Calculated properties

Task: estimate the PBEsol result for Ga5As4Sb(100) surface in I-4 (4.5 Å film) (remark: doubtful).
Answer: electron work function 4.6 eV

Q: What does PBEsol+DMFT give for a Ga atom occupying an Al lattice site (Ga_Al) (13-fold site) in Mn3Al9Si in P63/mmc (1 in 18)?
A: The largest local d moment surviving at long times in the paramagnet is 0.934 μB and the maximum short-time (τ = 0) d-shell moment is 2.097 μB.

Q: What does OFR2 give for WRuCoSi3 in Pmm2?
A: The density of states within about 0.4 eV of the Fermi energy is 0.418 states/eV per atom.

Q: What does HSE06 give for a neutral Ga antisite on the Li site (Ga_Li) in LiZn2GaSe4 in I-42m (40-atom cell)?
A: The calculated largest energy gap near the Fermi level is 1.686 eV and the calculated gap between the highest occupied and lowest unoccupied levels is 0.980 eV.

Task: estimate the HSE12 result for a neutral native Bi interstitial (Bi_i) in ikunolite (Bi4S3) (28-atom cell).
Answer: density of states within about 0.4 eV of the Fermi energy 0.145 states/eV per atom

Q: What does HSE12s give for Cu6Zn5Al in Cmmm?
A: The calculated electronic band gap is 0.0 eV.

Task: estimate the mBEEF result for a (101) slab of TiBi2 (about 9 Å thick, with Sb for the outermost Bi).
Answer: calculated electronic band gap 0.0 eV

Task: estimate the HISS result for FrYO2(11-20) surface in P63/mmc (5.3 Å film).
Answer: calculated min. direct gap 2.877 eV

Task: estimate the HSE06 result for Ti2NbSi6 in C222 (remark: doubtful: it includes the strain energy of another functional's geometry).
Answer: formation energy -0.6 eV per atom

Task: estimate the r2SCAN+D3(BJ)-ATM result for a neutral O interstitial in ScPd6Sb in P4/mmm (32-atom cell).
Answer: density of states within about 0.4 eV of the Fermi energy 0.399 states/eV per atom

Task: estimate the HSE06 result for the (010) surface of InGa3N2Sb2 in Cm (3.8 Å film).
Answer: E_vac − E_CBM 3.0 eV

Task: estimate the PBEsol result for Hf2ZrNiPd3As4 in Cm.
Answer: formation energy -0.7 eV per atom

Task: estimate the HSE06 result for WIr(110) surface in P4/mmm (9.7 Å film).
Answer: density of states within about 0.2 eV of the Fermi energy 0.592 states/eV per atom

Task: estimate the r2SCAN result for an As atom occupying an Au lattice site (As_Au) in Pd3AuTe8 in C2/m (1 in 4).
Answer: unit-cell parameter a 10.48 Å, lattice parameter b 8.181 Å, unit-cell edge length c 8.811 Å, average distance from the impurity site to the 6 nearest atoms 2.863 Å and relative change in volume per atom -0.090 %

Q: What does HSE06 give for a (11-20) film of NiCuAl3 (about 8 Å thick, with Mg for the outermost Al)?
A: The calculated electronic band gap is 0.0 eV.

Task: estimate the HSEsol result for SrMg5In2(010) surface in Immm (13.0 Å film).
Answer: density of states within about 0.2 eV of the Fermi energy 0.417 states/eV per atom

Q: What does optB88-vdW give for a neutral S vacancy (site 6 of 6) in CdHg3Zn2S6 in P3m1 (36-atom cell, from the pure elements) (remark: doubtful: it includes the strain energy of another functional's geometry)?
A: The E_form is 1.9 eV.

Q: What does HSE06 give for gadolinium chromate(V) zircon(110) surface (7.6 Å film) (remark: doubtful: it includes the strain energy of another functional's geometry)?
A: The specific surface energy is 0.7 J/m2.

Q: What does HSE03 give for the (110) surface of rock-salt SnSe in Fm-3m (12.6 Å film)?
A: The calculated electronic band gap is 0.6 eV.
In the lab, bulk SnSe (orthorhombic GeS type, Pnma) shows a band gap of 0.9 eV.

Q: What does GAM give for a neutral missing Hf atom (V_Hf) (site 1 of 3) in Hf5Ga2N3 in R-3m (40-atom cell)?
A: The density of states within about 0.4 eV of the Fermi energy is 0.359 states/eV per atom.

Q: What does PBEsol+DMFT give for Zr2PdAl in P4/mmm?
A: The largest local d moment surviving at long times in the paramagnet is 0.000 μB, the maximum short-time (τ = 0) d-shell moment is 0.791 μB and the quasiparticle mass enhancement 1/Z is 1.006.

Task: estimate the DD-RSH-CAM result for a S atom occupying a Br lattice site (S_Br) in Cs3Cl2Br in P-3m1 (1 in 4) (remark: doubtful).
Answer: calculated largest energy gap near the Fermi level 4.164 eV

Task: estimate the HSE06 result for the (100) surface of LaCu3P2 in C2/m (13.2 Å film) (remark: doubtful: it includes the strain energy of another functional's geometry).
Answer: specific surface energy 1.5 J/m2

Task: estimate the PBEsol+DMFT result for a (001) slab of Ba2CuP2O8 (about 13 Å thick) (remark: not the ground state).
Answer: largest local d moment surviving at long times in the paramagnet 0.855 μB and maximum short-time (τ = 0) d-shell moment 0.937 μB

Task: estimate the r2SCAN+D3(BJ) result for Bi4Sb2Se4S2Te3 in P-1.
Answer: formation energy -0.3 eV per atom

Q: What does r2SCAN give for BaScAuSe3 in P21/m?
A: The calculated min. direct gap is 0.392 eV.

Task: estimate the HSE06 result for BaScAu(100) surface in P4/nmm (9.6 Å film).
Answer: calculated electronic band gap 0.0 eV

Task: estimate the r2SCAN result for a Cr atom occupying a Ta lattice site (Cr_Ta) in potassium tantalate (KTaO3) in Pm-3m (25% Cr).
Answer: calculated largest energy gap near the Fermi level 0.550 eV and calculated gap between the highest occupied and lowest unoccupied levels 0.550 eV
Measurements on undoped KTaO3 (Pm-3m) find a band gap of 3.42 eV.

Task: estimate the HSE06 result for Zr5TaRu8Al2 in P2/m.
Answer: calculated electronic band gap 0.0 eV

Q: What does PBEsol give for the (100) surface of Zr2Rh2In in P4/mbm (7.5 Å film)?
A: The specific surface energy is 1.9 J/m2.

Task: estimate the SevenNet-l3i5 (machine-learned potential) result for a Ga atom occupying a vanadium lattice site (Ga_V) in VSnS2Se2 in P-3m1 (1 in 4) (remark: doubtful: it includes the strain energy of another functional's geometry).
Answer: substitution energy 0.8 eV

Q: What does PBEsol give for a Mn atom occupying a Co lattice site (Mn_Co) (12-fold site) in YCo9Si2 in I41/amd (1 in 18)?
A: The density of states within about 0.4 eV of the Fermi energy is 1.133 states/eV per atom, the spin polarization around the Fermi energy is -34.17 %, the net spin magnetisation per cell is 19.93 μB and the largest atomic spin magnetic moment is 2.729 μB.